HSE06+D3 gives SrZrO₃ (SZO) [Pnma] a theoretical smallest direct band-gap energy E_g,dir of 5.45 eV.
Experiment gives CoP3 (Im-3) an optical gap of 0.45 eV (at an unstated temperature). HSE06+D3 gives CoP3 [Im-3] a theoretical electronic band gap of 0.00 eV.
As measured, K2O (Fm-3m) has a formation enthalpy of -86.4 kcal/mol (anti-fluorite, 298 K). r²SCAN gives antifluorite dipotassium oxide a ΔH_f of -1.18 eV/atom.
When TbPO4 (I41/amd) is measured, the volume is 12.18 Å³/atom (diffraction). HSE06+D3 predicts that TbPO4 [I41/amd] has a volume of 11.8 Å3/atom.
GGA-PBE gives Ba2ZrS4 [I4/mmm] a volume of 28.1 Å3/atom.
When SmFeO3 (Pnma) is measured, a = 5.592, b = 7.708, c = 5.399 Å (296 K, diffraction, on the paper's own axes). r2SCAN+rVV10 predicts that orthoferrite SmFeO₃ has a cell length a of 5.606 Å, a unit-cell parameter b of 7.668 Å and a lattice parameter c of 5.354 Å.
r2SCANh predicts that Tb₃Fe₅O₁₂ (terbium iron garnet) [Ia3̄d] (remark: 4f levels left out) has a theoretical electronic band gap of 2.70 eV.
When CeOs4P12 (Im-3) is measured, a = 8.075 Å (skutterudite). r2SCAN+D3 predicts that CeOs4P12 [Im-3] has a cell length a of 8.055 Å.
Experiment gives Cs3Sb2Cl9 (orthorhombic beta phase, Pnma) an optical gap of 2.98 eV (UV-vis diffuse reflectance). CAM-B3LYP gives alpha-cesium antimony chloride [P321] (on the r2SCAN+rVV10 structure) a theoretical smallest direct band-gap energy E_g,dir of 5.57 eV.
Measurements on GaTe (C2/m) find an electronic permittivity of 6.2. r²SCAN predicts that monoclinic GaTe [C2/m] has an optical dielectric constant of 7.82.
B3LYP gives orthorhombic perovskite lanthanum gallate an orientation-averaged shear modulus G of 82.3 GPa, a polycrystalline Young's modulus E of 212 GPa, a ν (polycrystalline) of 0.285, a C11 of 237 GPa, a C12 of 109 GPa and a C13 of 102 GPa.
Experimentally, TiCoSb (F-43m) has a = 5.883 Å (C1b half-Heusler, X-ray powder diffraction). r2SCAN+D3 gives half-Heusler TiCoSb [F-43m] a cell length a of 5.821 Å.
rVV10 predicts that CaC2-type gadolinium dicarbide (remark: in its own antiferromagnetic order) has a net magnetization of 0.00 μB/atom.
r²SCAN gives α-phosphorus sesquisulfide a cohesion energy of 3.37 eV/atom.
Measurements on RbSn2Br5 (I4/mcm) find an optical gap of 3.2 eV (powder, optical spectroscopy). G0W0 from r2SCAN gives RbSn₂Br₅ [I4/mcm] (on the r2SCAN+rVV10 structure) a theoretical smallest direct band-gap energy E_g,dir of 4.19 eV.
HSE06+D3 predicts that fcc platinum has a net magnetization of 0.53 μB/atom.
When Tl2Ba2CaCu2O8 (I4/mmm) is measured, the Debye temperature is 254 K. r2SCAN0 gives Tl-2212 (Tl2212) a T_D of 364 K.
Experiment gives CdTe (F-43m) a C44 of 20.18 GPa (zinc blende, 298 K). PBE0 gives zinc-blende CdTe [F-43m] a C33 of 51.8 GPa, a C44 of 21.3 GPa and a C66 of 21.3 GPa.
As measured, CaMoO4 (I41/a) has a shear modulus of 40 GPa, a Young's modulus of 103 GPa, a Poisson's ratio of 0.29, a C11 of 145 GPa (tetragonal 4/m, single crystal), a C12 of 66.4 GPa (single crystal) and a C13 of 44.6 GPa (single crystal). B3LYP gives scheelite-type calcium molybdate an orientation-averaged shear modulus G of 36.5 GPa, a polycrystalline Young's modulus E of 94.2 GPa, a ν (polycrystalline) of 0.291, a C11 of 135 GPa, a C12 of 51.3 GPa and a C13 of 47.7 GPa.
In the lab, Sr3Cu2Sc2O5S2 (I4/mmm) shows a = 4.07, c = 26.02 Å (powder X-ray diffraction). rVV10 predicts that Sr₃Cu₂Sc₂O₅S₂ [I4/mmm] has a cell length a of 4.105 Å and a lattice parameter c of 26.165 Å.
Measurements on CsGeB3O7 (Pna21) find a volume of 13.69 Å³/atom (293 K, diffraction). r²SCAN gives CsGeB₃O₇ [Pna2₁] a volume of 13.8 Å3/atom.
In the lab, CdP2 (P43212) shows a refractive index of 3.281 (single crystal, at 632.8 nm, along c, 293 K). r2SCAN+D3 predicts that beta-cadmium diphosphide [P4₃2₁2] (remark: of the electrons alone, at long wavelengths) has a refractive index n of 2.99 and a birefringence magnitude of 0.0944.
GGA-PBE gives KV4O10 [Cmcm] (remark: without LO-TO splitting) a highest Γ-point phonon frequency of 1043 cm^-1.
In the lab, Na2ZnGe2Se6 (I4/mcm) shows a volume of 25.62 Å³/atom (293 K, diffraction). MS2 predicts that Na₂ZnGe₂Se₆ [I4/mcm] has a volume of 26.1 Å3/atom.